Computed values

Cd₂ZnSe₃ in I-4m2 by PET-MAD-S 1.6 (machine-learned potential) -> elastic constant C44 26.92 GPa, Poisson's ratio (Hill average) 0.331, longitudinal speed of sound in a polycrystal 3.778 km/s, transverse speed of sound in a polycrystal 1.898 km/s, elastic Debye temperature 212.1 K
ordered Mg₀.₂₅Zn₀.₇₅O in P3m1, +3% biaxial strain parallel to (0001), zero out-of-plane strain by HSE06@PBE -> computed band gap 2.67 eV; vs expt.: Mg0.25Zn0.75O (alloy, wurtzite, P63mc): band gap 3.8 eV (film, 300 K, optical absorption)
InGa3N4 in P3m1, +1% biaxial strain in the (0001) plane by PBE -> volume 13.0 Å³/atom
GaN in P-6m2 by PBE -> volume 10.3 Å³/atom; vs expt.: GaN (P63mc): volume 11.52 Å³/atom (diffraction)
LaAlO3 in Imma, at 4 GPa by PBEsol (remark: doubtful) -> hole mass (harmonic mean over directions) 1.528 m_e
BaTiO3 in Amm2, at 9 GPa by PBE -> lowest optical phonon at the zone centre (negative if imaginary) -74.98 cm⁻¹, mean electronic relative permittivity 6.245, long-wavelength refractive index (mean over directions) 2.499; vs expt.: BaTiO3 (orthorhombic, Amm2) at ambient pressure: refractive index 2.395 (at 589 nm, least principal value); BaTiO3 (tetragonal perovskite, P4mm) at ambient pressure: electronic permittivity 5.3 (single crystal, ellipsometry)
BiAlO₃ in R3m, +2.4% biaxial strain parallel to (0001), zero out-of-plane strain by revPBE -> computed band gap 2.70 eV
Al₂Ga₂P₃As in Pm, +0.8% [100] uniaxial strain by PBE -> mean electron mass 0.26 m_e
In₅GaAs₂P₄ in P1 by PBEsol -> lattice constant a 6.801 Å, lattice constant b 7.174 Å, lattice constant c 7.174 Å, density 5.022 g/cm³, mean distance to the nearest neighbour 2.483 Å, shortest distance from P to its first shell of neighbours 2.373 Å
ThPt₂Si₂ in I4/mmm, (100) plane strained biaxially by -2.4% by r²SCAN -> volume 17.5 Å³/atom
Mn2ZnAl in P4/mmm, +0.75% shear strain between [110] and [001] by PBEsol -> mean distance to the nearest neighbour 2.577 Å, shortest distance from Mn to its first shell of neighbours 2.576 Å, longest distance from Mn to its first shell of neighbours 2.711 Å
TiMo2NbS8 in P3m1, -3% uniaxial strain along [1-100] by optB88-vdW -> volume 18.6 Å³/atom
CaCu5-type LaCo₅ in P6/mmm, (11-20) plane strained biaxially by +2.4% by vdW-DF-C09 -> density of states within about 0.2 eV of the Fermi level 1.576 states/eV per atom, spin polarisation near the Fermi level -76.71 %, largest spin moment on one atom 1.388 μB; vs expt.: unstrained LaCo5 (P6/mmm): ordered moment 1.76 μB (for Co, 293 K, time-of-flight neutron powder diffraction)
NaNiS₂ in C2/c by PBEsol -> density 3.378 g/cm³, mean distance to the nearest neighbour 2.337 Å, lattice constant a 6.538 Å, lattice constant b 9.204 Å, lattice constant c 5.132 Å, β of the conventional cell 111.8 °
MoTe₂, sheet, +1% in-plane biaxial strain by PBEsol -> energy relative to the unstrained cell 2.089 meV/atom, mean in-plane stress, positive in tension 1.069 N/m
ordered Ge₀.₇₅Si₀.₂₅ in R-3m, (0001) plane strained biaxially by +1.5% by r²SCAN -> computed band gap 0.45 eV